- SnAgSc (space group P6̄m2), at the lattice parameters of ScAgGa: GGA-PBEsol mean distance to the nearest neighbour 2.712 Å, mean distance from the Sn site to its 3 nearest neighbours 2.565 Å
- Ni₃W₄ (space group P6/mmm): GGA-PBEsol volume 13 Å³/atom
- HgZnS2 (space group Pna21): r2SCAN+D4 (remark: doubtful: it includes the strain energy of another functional's geometry) formation energy -0.6 eV/atom
- RuSi (space group P21/c), on the lattice of CoSi: GGA-PBEsol computed band gap 0.0 eV; vs experiment: unstrained RuSi (P213): band gap = 0.31 eV (activated resistivity)
- PtTi₂ScN (space group I4/mcm): GGA-PBEsol bulk modulus 190 GPa
- CuRuHf₂ (space group P4/mmm): r2SCAN meta-GGA resistivity times mean free path, ρλ (in the basal plane) 11.33 10⁻¹⁶ Ω m², resistivity times mean free path, ρλ (along c) 11.96 10⁻¹⁶ Ω m²
- Cd₄Mg₂SeTe₅ (space group P3m1): PET-MAD-S 1.6 (machine-learned potential) formation energy -0.8 eV/atom
- ordered MgBiS₂Br₀.₅Cl₀.₅ (space group Cm): HSE06 hybrid DFT volume 24 Å³/atom
- monoclinic barium metaplumbate, at the lattice parameters of SrPbO₃: GGA-PBEsol (remark: doubtful) static dielectric constant 13
- AlGeO₃ (space group P3̄1m): PET-MAD-S 1.6 (machine-learned potential) shear modulus (Hill average) 70.51 GPa, Young's modulus (Hill average) 180.0 GPa, elastic constant C11 314.4 GPa, elastic constant C12 85.33 GPa, elastic constant C13 64.17 GPa, elastic constant C33 191.9 GPa
- Ge3Pb5 (space group R3m): r2SCAN meta-GGA density of states within about 0.2 eV of the Fermi level 0.207 states/eV per atom
- GeSi3C6 (space group Cm), at 15 GPa: PET-OMAD-S (machine-learned potential) volume 9 Å³/atom